We ran MACE-MPA-0 (machine-learned potential) on Zr2CuAs4 (P-4m2) (-1.5% isotropic strain within the (001) plane) and found that its total energy per atom referenced to zero strain is 5.076 meV/atom and its mean in-plane stress (negative in compression) is -3.053 GPa.
When BaAu2Ga2 (I4/mmm) is calculated with mBEEF, the near-Fermi-level density of states (DOS, window half-width ≈ 0.2 eV) is 0.523 states/eV per atom.
When rock-salt calcium oxide (Fm-3m) is calculated with r2SCAN meta-GGA (remark: without LO-TO splitting), the highest Γ-point phonon frequency is 284 cm⁻¹. As measured, CaO (Fm-3m) has a highest zone-centre phonon of 295 cm⁻¹ (infrared dielectric response).
We ran r2SCAN meta-GGA on ilmenite-type sodium niobate (remark: without LO-TO splitting) and found that its highest Γ-point phonon frequency is 795 cm⁻¹.
When Tl2LiIrCl6 (I4/m) is calculated with HSE12s (remark: doubtful), the average electron effective mass is 0.75 m_e.
When TiAuIn (F-43m) (+3% isotropic strain within the (001) plane) is calculated with PET-OMAD-S+D3(BJ) (machine-learned potential), the average volume per atom is 20.2 Å3/atom.
We ran GW (G0W0@PBEsol) on LiNbO3-type lithium tantalate (-0.8% isotropic strain within the (10-10) plane) and found that its calculated lowest direct band-gap energy E_dir is 5.591 eV. Experimentally, unstrained LiTaO3 (R3c) has a smallest direct gap of 4.9 eV (298 K).
When Ba2LaTaSe6 (R-3) is calculated with r2SCAN meta-GGA, the unit-cell edge length a is 7.734 Å, the cell parameter along the c axis is 17.88 Å, the density is 5.747 g/cc and the average nearest-neighbor distance ⟨d_NN⟩ is 2.749 Å.